Computed values

compound  symmetry  system  theory  remark  result  experiment
tetragonal silver indium diselenide  -  -  SOGGA  -  volume 27.0 Å³/atom  volume 27.27 Å³/atom (diffraction)
BiTe3  P4/mmm, tetragonal  -  DFT (LDA)  doubtful  density of states within about 0.2 eV of the Fermi level 0.536 states/eV per atom  -
aluminium (Al)  Cmcm, orthorhombic  -  DFT-r2SCAN  without LO-TO splitting  highest zone-center phonon frequency 350 cm-1  -
SrSn2Se3  P-3m1  -  WC  -  volume 27.9 Å³/atom  -
wolframite-type scandium orthotantalate  P2/c, monoclinic  -2% uniaxial strain along [010]  DFT-r2SCAN  -  longest distance from Sc to its first shell of neighbours 2.163 Å; mean transverse strain 0.576 %  -
potassium bisulfide (KHS)  P21/m, monoclinic  -1.2% biaxial strain in the (001) plane  DFT-HSE06  -  calculated smallest direct gap 4.448 eV  -
MgPb2S2Se  I4/mmm, tetragonal  at 4 GPa  DFT-PBEsol  -  volume 22.7 Å³/atom  -
Mg2YPt2  I4/mmm, tetragonal  -  optB88-vdW  -  volume 20.0 Å³/atom  -